{"compound": "Co2Ni2Cu(10-11)", "space_group": "R-3m", "system": "6.4 Å thick film", "method": "DFT-PBEsol", "magnetic moment [μB/atom]": 0.96}
{"compound": "Pr", "space_group": "P6_3/mmc", "method": "PBEsol+U", "magnetic moment [μB/atom]": 2.27}
{"compound": "CoFe", "space_group": "Cmmm", "system": "(100) surface, 8.3 Å film", "method": "LDA (VWN)", "magnetic moment [μB/atom]": 2.17}
{"compound": "Co6Cu(11-20)", "space_group": "R-3m", "system": "3.7 Å thick film", "method": "DFT-PBEsol", "magnetic moment [μB/atom]": 1.54}
{"compound": "VNbO4", "space_group": "I4_1md", "method": "DFT-PBEsol", "magnetic moment [μB/atom]": 0.33}
{"compound": "YMoSe3", "space_group": "P3m1", "method": "DFT (LDA)", "magnetic moment [μB/atom]": 0.17}
{"compound": "CdI2-type CoO2", "method": "DFT (LDA)", "magnetic moment [μB/atom]": 0.24}
{"compound": "cubic Mn3Ga(110)", "space_group": "Fm-3m", "system": "4.0 Å thick film", "method": "DFT-PBEsol", "remark": "not the ground state; doubtful", "magnetic moment [μB/atom]": 0.60}
{"compound": "CuCrS2(11-20)", "space_group": "R3m", "system": "6.9 Å thick film", "method": "DFT-PBEsol", "magnetic moment [μB/atom]": 0.75}
{"compound": "Ni(111)", "system": "18.0 Å thick film", "method": "DFT-PBEsol", "remark": "doubtful", "magnetic moment [μB/atom]": 0.61}
{"compound": "V2MnFe", "space_group": "P4/mmm", "method": "BLYP", "magnetic moment [μB/atom]": 0.14}
{"compound": "MnC2O6", "space_group": "P2_1/c", "method": "PBE+D3(BJ)", "magnetic moment [μB/atom]": 0.33}
{"compound": "CrBr2", "space_group": "C2/m", "system": "two-dimensional (2D) nanosheet, layer count 2", "method": "PBE+D3(BJ)", "remark": "not the ground state", "magnetic moment [μB/atom]": 1.33}
{"compound": "CoSi2(110)", "space_group": "P4/mmm", "system": "3.8 Å thick film", "method": "DFT-PBEsol", "magnetic moment [μB/atom]": 0.00}
{"compound": "rhombohedral CrCl3", "space_group": "R-3", "system": "sheet, 1 layer", "method": "PBE+D2", "magnetic moment [μB/atom]": 0.75}
{"compound": "MoFe2B4(001)", "space_group": "Immm", "system": "6.3 Å thick film", "method": "DFT-r2SCAN", "magnetic moment [μB/atom]": 0.59}
{"compound": "RhCo", "space_group": "R-3m", "system": "(11-20) surface, 6.5 Å film", "method": "DFT-PBE", "magnetic moment [μB/atom]": 1.24}
{"compound": "Fe6SnBi", "space_group": "P-6m2", "method": "DFT-PBEsol", "magnetic moment [μB/atom]": 1.79}
{"compound": "brucite-type H2CoO2", "system": "two-dimensional (2D) nanosheet, layer number N = 1", "method": "r2SCAN+rVV10", "magnetic moment [μB/atom]": 0.60}
{"compound": "NbMn", "system": "(010) slab, ~11 Å thick ({110} of the parent cubic lattice), outermost Mn replaced by Cr", "method": "DFT-PBE", "magnetic moment [μB/atom]": 0.13}
{"compound": "Fe3Ni2", "space_group": "C2/m", "method": "DFT-PBE", "magnetic moment [μB/atom]": 1.82, "experiment": "Fe0.6Ni0.4 (alloy, Fm-3m): saturation moment per atom 1.673 μB (5 K, SQUID magnetometry)"}
{"compound": "SnCr2SiSe6", "system": "two-dimensional (2D) nanosheet", "method": "r2SCAN+rVV10", "magnetic moment [μB/atom]": 0.60}
{"compound": "MgZnV2F10", "space_group": "C2", "method": "DFT (LDA)", "magnetic moment [μB/atom]": 0.29}
{"compound": "MnSe2(001)", "space_group": "Pa-3", "system": "5.8 Å thick film", "method": "DFT-PBEsol", "remark": "not the ground state", "magnetic moment [μB/atom]": 1.01}